NbIn11Zn12Ag12Se36 [Cm]
functional: r²SCAN+rVV10
volume: 26 Å³/atom

Rh3Mg5 [I4/mmm]
functional: r²SCAN+rVV10
volume: 16 Å³/atom

Bi4As2S3 [P-3m1]
functional: r²SCAN+rVV10
volume: 27 Å³/atom

BiScS2 [P21/m]
functional: r²SCANh
volume: 25 Å³/atom

In2IrBa [Cmcm]
functional: r2SCAN
volume: 26 Å³/atom
lab value: volume = 25.71 Å³/atom (diffraction)

Mn7Ba24SiO40 [I-4m2]
functional: r²SCAN+U
volume: 17 Å³/atom

Si64C [Cmm2], no spin
functional: r2SCAN
volume: 20 Å³/atom

Ba4Rh [Cmce]
functional: r2SCAN
volume: 53 Å³/atom

byströmite (MgSb2O6)
functional: HSE06
volume: 11 Å³/atom
lab value: volume = 10.97 Å³/atom (diffraction)

SmFe4Al8 [I4/mmm]
functional: r2SCAN
volume: 15 Å³/atom

Ca2Se3O8 [P-1]
functional: r²SCAN+rVV10
volume: 15 Å³/atom

GaNi7As2 [I4/mmm]
functional: r2SCAN
volume: 12 Å³/atom

Pb4Sc10C3 [I4/mmm]
functional: r2SCAN
volume: 20 Å³/atom

PtCa2N2 [Immm]
functional: r²SCAN+rVV10
volume: 15 Å³/atom

EuH2 [Pnma]
functional: r2SCAN
volume: 13 Å³/atom
lab value: volume = 14.20 Å³/atom (diffraction)

RhFeNb6 [Pm-3]
functional: r²SCAN+rVV10
volume: 17 Å³/atom

gamma-In2Se3
functional: HSE06
volume: 30 Å³/atom
lab value: volume = 28.22 Å³/atom (diffraction)

Ni8TlB15O32 [P1]
functional: r²SCAN+U
volume: 8 Å³/atom

LuGaO3 [P63cm]
functional: HSE06
volume: 12 Å³/atom

CdHg2Te3 [Cmc21]
functional: r²SCAN+rVV10
volume: 35 Å³/atom

PrAuAl2 [R-3m]
functional: r2SCAN
volume: 20 Å³/atom

Bi16CuMg7Ca16 [P1]
functional: r²SCAN+rVV10
volume: 30 Å³/atom

MnCaC [P42/nnm]
functional: r2SCAN
volume: 17 Å³/atom

CrLa2O6 [C2/c]
functional: HSE06
volume: 14 Å³/atom
lab value: volume = 14.26 Å³/atom (diffraction)